First-principles data

PBE run on Pt2GeSi (space group Pmn21, no. 31), (010)-plane biaxial strain: -0.5% finished: a = 3.634 angstrom, unit-cell parameter b = 5.832 angstrom, cell parameter along the c axis = 6.062 angstrom, ρ_calc = 12.69 g cm⁻³, average nearest-neighbour interatomic distance = 2.486 angstrom, d_min(Ge–first shell) = 2.527 angstrom
PBE+D3(BJ) run on Mo2S3Se (space group C2/m, no. 12) finished: a = 25.15 angstrom, unit-cell parameter b = 3.180 angstrom, cell parameter along the c axis = 5.503 angstrom, ρ_calc = 5.667 g cm⁻³, average nearest-neighbour interatomic distance = 2.419 angstrom, conventional-cell β = 102.2 deg
PBEsol run on tetragonal WO3 (space group P4/ncc) finished: a = 5.272 angstrom, cell parameter along the c axis = 7.833 angstrom, ρ_calc = 7.073 g cm⁻³, average nearest-neighbour interatomic distance = 1.837 angstrom, d_min(O–first shell) = 1.772 angstrom, d_max from O to its first coordination shell = 1.902 angstrom [measured: a = 5.288, c = 7.863 Å (diffraction); WO3 (P21/c): density 7.16 g/cm³]
r2SCAN+D3(BJ) run on Hf3Zr2S3Se7 (space group P3m1), -1.5% biaxial strain in the (0001) plane finished: a = 3.672 angstrom, cell parameter along the c axis = 30.68 angstrom, ρ_calc = 6.337 g cm⁻³, average nearest-neighbour interatomic distance = 2.622 angstrom, d_min(Hf–first shell) = 2.537 angstrom, d_max from Hf to its first coordination shell = 2.663 angstrom
PBE run on Zr3Si3N8 (space group P-6, no. 174) finished: a = 8.399 angstrom, cell parameter along the c axis = 3.173 angstrom, ρ_calc = 4.026 g cm⁻³, average nearest-neighbour interatomic distance = 1.845 angstrom
r²SCAN run on HfSi3C4 (space group P3m1, no. 156), 20 GPa finished: a = 3.085 angstrom, cell parameter along the c axis = 20.75 angstrom, ρ_calc = 6.035 g cm⁻³, average nearest-neighbour interatomic distance = 1.882 angstrom, d_min(C–first shell) = 1.822 angstrom, d_max from C to its first coordination shell = 2.112 angstrom
PBE run on RuCo3Si4 (space group R3), +1.5% biaxial strain in the (0001) plane finished: a = 6.478 angstrom, cell parameter along the c axis = 7.779 angstrom, ρ_calc = 6.876 g cm⁻³, average nearest-neighbour interatomic distance = 2.326 angstrom, d_min(Ru–first shell) = 2.365 angstrom, d_max from Ru to its first coordination shell = 2.834 angstrom
PBE run on ScFe4Ag2In2 (space group P63/mmc) finished: a = 4.475 angstrom, cell parameter along the c axis = 18.21 angstrom